First-principles data

DFT-HSE06 gives cotunnite-type CaH2 (space group Pnma) a computed minimum direct energy gap of 4.912 eV. RS-DDH predicts that C$_{7}$H$_{3}$BrN$_{4}$ (space group P2$_{1}$) (at 1.5 gigapascals) has a computed minimum direct energy gap of 4.792 eV. mTASK gives Br2 Li5 N1 (space group Immm) (biaxially strained by +3% in the (001) plane) a computed minimum direct energy gap of 4.761 eV. Experimentally, Cd0.5Zn0.5S0.5Se0.5 (wurtzite, P63mc) has a band gap of 2.43 eV (film, 300 K, optical transmission). r2SCAN0 gives ordered Cd$_{0.5}$Zn$_{0.5}$S$_{0.5}$Se$_{0.5}$ (space group P6$_{3}$mc) (biaxially strained by +2% in the (10$\bar{1}$0) plane) a computed minimum direct energy gap of 2.957 eV. vdW-DF3-opt2 predicts that Mo3 Se4 Te2 (space group P3m1) has a computed minimum direct energy gap of 0.760 eV. DD-PBE0 gives ordered TiRhAs$_{0.25}$P$_{0.75}$ (space group P$\bar{4}$3m) a computed minimum direct energy gap of 1.173 eV and a median optical excitation energy of 3.843 eV. HSE06@PBE gives Ba1 Ga2 Te4 (space group Cccm) (lattice fixed to that of SrGa$_{2}$Te$_{4}$) a computed minimum direct energy gap of 1.223 eV. DFT-PBEsol gives Na1 S4 Sn2 Y1 (space group P2/m) a computed minimum direct energy gap of 0.662 eV.